HSEsol predicts that Ca$_{6}$N$_{2}$Te$_{3}$ in R$\bar{3}$c has a calculated minimum direct band gap of 2.82 eV, a calculated band gap in the presence of spin-orbit coupling of 2.73 eV, a crystallographic density D$_{x}$ of 4.06 g/cm^3 and a decomposition energy (negative if stable) of -77 meV atom⁻¹.
HSE gives nepheline (AlNaSiO$_{4}$) a calculated minimum direct band gap of 6.32 eV.
HSE predicts that scandium aluminate (ScAlO$_{3}$) in R3c has a calculated minimum direct band gap of 6.80 eV.
r²SCANh gives lanthanum indium aluminum oxide (La$_{2}$InAlO$_{6}$) in P2$_{1}$/c a calculated minimum direct band gap of 5.97 eV, a crystallographic density D$_{x}$ of 6.90 g/cm^3 and a decomposition energy (negative if stable) of 39 meV atom⁻¹.
HSE gives Sc$_{3}$AsS$_{3}$ in I4$_{1}$32 a calculated minimum direct band gap of 0.77 eV and a calculated band gap in the presence of spin-orbit coupling of 0.70 eV.
HSE gives ThB$_{2}$O$_{5}$ in P2$_{1}$/c a calculated minimum direct band gap of 6.68 eV.
HSE predicts that Mg$_{2}$P$_{2}$Se$_{6}$ in R$\bar{3}$ has a calculated minimum direct band gap of 3.06 eV, a calculated band gap in the presence of spin-orbit coupling of 3.05 eV, a crystallographic density D$_{x}$ of 3.60 g/cm^3 and a decomposition energy (negative if stable) of -94 meV atom⁻¹.
HSE predicts that Ni3TeO6 in R3 has a calculated minimum direct band gap of 3.61 eV, a crystallographic density D$_{x}$ of 6.40 g/cm^3 and a decomposition energy (negative if stable) of -44 meV atom⁻¹. As measured, Ni3TeO6 (R3) has an optical gap of 2.6 eV (roughly, the onset of strong interband transitions, at 4.2 and 300 K, from optical transmittance, on a single crystal).
HSE predicts that lanthanum copper oxytelluride (LaCuOTe) in P4/nmm has a calculated minimum direct band gap of 2.21 eV. When it is measured, the band gap is 2.4 eV (powder, optical measurement).
HSE gives Be2GeTe4 in I-42m a calculated minimum direct band gap of 1.45 eV and a calculated band gap in the presence of spin-orbit coupling of 0.30 eV.
HSE gives magnesium chloride (MgCl$_{2}$) in P4$_{2}$/mnm a calculated minimum direct band gap of 6.08 eV. In experiments on MgCl2 (R-3m), the band gap is 9.2 eV.
r²SCAN+rVV10 gives MgCaTeSe in R3m a calculated minimum direct band gap of 2.19 eV.
HSE gives SrMnGe in P4/nmm a calculated minimum direct band gap of 0.27 eV and a calculated band gap in the presence of spin-orbit coupling of 0.26 eV.
HSE predicts that copper indium molybdenum oxide (CuInMo$_{2}$O$_{8}$) in P$\bar{1}$ has a calculated minimum direct band gap of 2.69 eV and a calculated band gap in the presence of spin-orbit coupling of 2.61 eV.
HSE gives SnGeSi$_{2}$ in I$\bar{4}$2d a calculated minimum direct band gap of 1.20 eV.
HSE gives yttrium borate (YBO$_{3}$) in R$\bar{3}$c a calculated minimum direct band gap of 7.08 eV.
HSE predicts that lanthanum zinc hafnium oxide (La$_{2}$ZnHfO$_{6}$) in P2$_{1}$/c has a calculated minimum direct band gap of 5.84 eV, a calculated band gap in the presence of spin-orbit coupling of 5.82 eV, a crystallographic density D$_{x}$ of 7.72 g/cm^3 and a decomposition energy (negative if stable) of 46 meV atom⁻¹.
r²SCAN+rVV10 gives yttrium magnesium hafnium telluride (Y$_{2}$MgHfTe$_{6}$) in P$\bar{3}$1m a calculated minimum direct band gap of 1.49 eV.
HSE predicts that copper niobium molybdenum selenide (CuNbMo$_{2}$Se$_{6}$) in P6$_{3}$/mcm has a calculated minimum direct band gap of 0.96 eV.
HSE predicts that niobium molybdenum oxide (Nb$_{2}$Mo$_{3}$O$_{14}$) in Imm2 has a calculated minimum direct band gap of 2.98 eV and a calculated band gap in the presence of spin-orbit coupling of 2.53 eV.
HSE predicts that MgNi2O3 in Fm-3m has a calculated minimum direct band gap of 4.57 eV, a crystallographic density D$_{x}$ of 5.74 g/cm^3 and a decomposition energy (negative if stable) of 11 meV atom⁻¹.
HSE predicts that Zn$_{2}$Li$_{3}$SbO$_{6}$ in C2/m has a calculated minimum direct band gap of 4.75 eV.
HSE gives KB3CN2 in Amm2 a calculated minimum direct band gap of 1.36 eV.
HSE gives molybdenum(VI) oxide (MoO$_{3}$) in P6$_{3}$/m a calculated minimum direct band gap of 4.45 eV. When MoO3 (orthorhombic alpha-MoO3, Pnma) is measured, the smallest direct gap is 3.2 eV (nanostructure, diffuse reflectance spectroscopy).
HSE predicts that sodium strontium oxide (Na$_{2}$Sr$_{7}$O$_{8}$) in P$\bar{3}$m1 has a calculated minimum direct band gap of 4.32 eV.
HSE gives PbSiO3 in P2/c a calculated minimum direct band gap of 4.20 eV and a calculated band gap in the presence of spin-orbit coupling of 3.99 eV.
HSE gives potassium gallium fluoride (KGa$_{3}$F$_{8}$) in P4/nmm a calculated minimum direct band gap of 4.61 eV and a calculated band gap in the presence of spin-orbit coupling of 4.57 eV.
HSE predicts that silver zinc gallium selenide (AgZn$_{2}$GaSe$_{4}$) in I$\bar{4}$2m has a calculated minimum direct band gap of 1.89 eV.
HSE gives calcium lutetium tantalum oxide (Ca$_{2}$LuTaO$_{6}$) in Pc a calculated minimum direct band gap of 6.15 eV.
r²SCAN+U+rVV10 predicts that copper(I) perrhenate (CuReO$_{4}$) in Cmcm has a calculated minimum direct band gap of 1.52 eV.
HSE predicts that Al$_{4}$Si$_{4}$C$_{7}$ in R$\bar{3}$m has a calculated minimum direct band gap of 2.38 eV.
HSE gives lithium bismuth tantalum oxide (Li$_{2}$BiTaO$_{6}$) in R3 a calculated minimum direct band gap of 3.28 eV and a calculated band gap in the presence of spin-orbit coupling of 3.14 eV.